When trigonal ordered Ga0.5Al0.5P0.5As0.5 [No. 156] (+3% biaxial strain in the (0001) plane) is calculated with BEEF-vdW, the volume is 23 Å³/atom. We ran r²SCAN on orthorhombic ordered In0.25Ga0.75P0.5Sb0.5 [No. 35] (+3% uniaxial strain along [100]) and found that its volume is 26 Å³/atom. When Al4PAs3 [Amm2] is calculated with PET-OMAD-S (machine-learned potential), the volume is 22 Å³/atom. When Ga2BN3 [Imm2] (at 7.5 GPa) is calculated with GGA-PBEsol, the volume is 9 Å³/atom. We ran r²SCAN on monoclinic Ga5N2As2Sb [No. 8] and found that its volume is 18 Å³/atom. When Li14MnCuO9 [P3] (+3% biaxial strain in the (0001) plane) is calculated with GGA-PBEsol, the volume is 9 Å³/atom. We ran HSE on trigonal ordered In0.125Ga0.375Al0.5N [No. 156] (+0.75% uniaxial strain along [0001]) and found that its volume is 11 Å³/atom. When GaAl2P3 [P3m1] is calculated with r²SCAN, the volume is 20 Å³/atom. We ran GGA-PBEsol on cubic SnTe2 (tin ditelluride) [No. 205] (+3% biaxial strain in the (111) plane) and found that its volume is 35 Å³/atom. We ran MACE-MPA-0 (machine-learned potential) on rhombohedral TaNb2W4Cr [No. 166] and found that its volume is 16 Å³/atom. When HgZnSe2 [Cm] (Pm order with 50% unlike pairs) is calculated with HSE, the volume is 26 Å³/atom. We ran LAK on cubic Pb3GeO [No. 221] and found that its volume is 27 Å³/atom. We ran GGA-PBEsol on tetragonal Ag3PS4 (silver orthothiophosphate) [No. 121] and found that its volume is 21 Å³/atom. As measured, Ag3PS4 (Pmn21) has a volume of 21.32 Å³/atom (diffraction). We ran N12 on cubic FeSi (iron monosilicide) [No. 221] (-1.5% uniaxial strain along [001]) and found that its volume is 10 Å³/atom. When hexagonal Na6CuS4 [No. 186] is calculated with GGA-PBEsol, the volume is 21 Å³/atom. We ran BEEF-vdW on tetragonal PtAl4Ga [No. 123] and found that its volume is 18 Å³/atom. We ran GGA-PBEsol on rhombohedral Li2MnTeO6 [No. 146] (spins parallel) and found that its volume is 9 Å³/atom. When TaTcIrAl [P4/nmm] is calculated with PET-MAD-S 1.6 (machine-learned potential), the volume is 15 Å³/atom. When trigonal SrMnTeO6 [No. 149] is calculated with HSE, the volume is 13 Å³/atom. We ran GFN1-xTB (tight binding) on tetragonal Ti3HfCN3 [No. 123] and found that its volume is 10 Å³/atom. We ran GGA-PBEsol on β-silver bismuth diselenide (at 1.5 GPa) and found that its volume is 23 Å³/atom. In the lab, AgBiSe2 (R-3m) at ambient pressure shows a volume of 24.77 Å³/atom (diffraction). When monoclinic Pb2CN2Cl2 [No. 12] is calculated with MACE-MPA-0 (machine-learned potential) (remark: doubtful: it relaxed to a cell whose proportions differ from the given one's by over 8%), the volume is 23 Å³/atom. When tetragonal Rh3Cu5 [No. 119] is calculated with GGA-PBEsol, the volume is 12 Å³/atom. When Hf2Se [P63/mmc] is calculated with optPBE-vdW, the volume is 21 Å³/atom.